According to HSE06, monoclinic Mg₂Zr₃O₈ (space group No. 12) has a lowest optical phonon at the zone centre (negative if imaginary) of 99.28 cm⁻¹.
At the PET-OMat-S+D3(BJ) (machine-learned potential) level, fluorite-type SrCl₂ (space group No. 225) (+1.2% biaxial strain in the (111) plane) shows a mean lattice thermal conductivity at 300 K of 2.373 W/(m K), a lattice thermal conductivity across the c axis at 300 K of 2.303 W/(m K), a lattice thermal conductivity along the c axis at 300 K of 2.514 W/(m K) and a mean lattice thermal conductivity at 300 K with a single isotope of each element of 2.386 W/(m K). As measured, unstrained SrCl2 (Fm-3m) has a thermal conductivity of 2.2074 W/(m K) (ceramic, 299.01 K, hot pressed with 3 vol% TiO2, corrected for TiO2 and radiation, radial heat flow), a thermal conductivity of 2.3 W/(m K) (300 K) and a thermal conductivity of 2.11 W/(m K) (ceramic, 300 K, hot-pressed, impure, corrected for 3 vol% TiO2 opacifier).
At the PBEsol level, hexagonal Zn₂C (space group No. 194) shows a volume of 13.7 Å³/atom.
According to TPSS, tetragonal ZrTiZnIn (space group No. 99) has a volume of 18.3 Å³/atom.